Calculated properties

When Mg3Sn13 (space group Im-3m) is calculated with PBE, the bulk elastic modulus is 47 GPa.
When NaLaSb2 (space group P-62m) is calculated with r²SCAN+rVV10, the net magnetization is 0.0 μB/atom.
We ran r²SCAN+rVV10 on HfSnCl6 (space group R-3) and found that its theoretical energy band gap is 2.9 eV.
We ran r2SCAN on Cs2PbAuF6 (space group Fm-3m) and found that its net magnetization is 0.0 μB/atom.
When LuYH3 (space group Fd-3m) is calculated with PBEsol, fully quasi-harmonic, the average linear CTE at 300 K from full quasi-harmonic PBEsol calculations is 7.3 10⁻⁶/K.
We ran r²SCAN+U on NiAuF6 (space group R-3) and found that its theoretical energy band gap is 0.8 eV.
When Ca3CuO2F4 (space group P4/mmm) is calculated with r2SCAN, the theoretical smallest valence-to-conduction band separation at the same k-point is 1.27 eV.
We ran r2SCAN on CdSeO3 (space group Pnma) (gap: HSE06, wavelength: 589, thickness: 500) and found that its theoretical Kane energy at the minimum direct band gap is 0.04 eV.
We ran r2SCAN on ordered Cs0.75Li1.25MoO4 (space group R3) and found that its theoretical smallest valence-to-conduction band separation at the same k-point is 4.91 eV.
We ran r2SCAN on CsPd2As2 (space group I4/mmm) and found that its bulk elastic modulus is 31 GPa.
When MgTa2O6 (space group P42/mnm) (compare: structure) is calculated with RPBE, the RPBE equilibrium volume is 11.98 Å^3/atom and the energy of formation E_f at the RPBE level is -2.697 eV per atom. As measured, it has a volume of 11.38 Å³/atom (diffraction).
We ran PBE on CsCuF4 (space group I4/mcm) and found that its formation energy is -1.9 eV per atom.
We ran r²SCAN+rVV10 on K2FeSbSe4 (space group C2/m) and found that its net magnetization is 0.0 μB/atom.
We ran HSEsol on vacancy-ordered double perovskite cesium hexabromohafnate and found that its theoretical smallest valence-to-conduction band separation at the same k-point is 4.41 eV, its D_calc is 4.77 g/cm³ and its decomposition energy ΔEd (compound minus competing phases) is -99 meV/atom.
We ran HSE06 on chalcopyrite magnesium silicon diphosphide and found that its theoretical smallest valence-to-conduction band separation at the same k-point is 1.97 eV. As measured, MgSiP2 (I-42d) has a band gap of 2.34 eV (chalcopyrite, UV-vis-NIR transmittance).
We ran HSE06 on CsLaTiO4 (space group P21) and found that its theoretical energy band gap is 5.4 eV.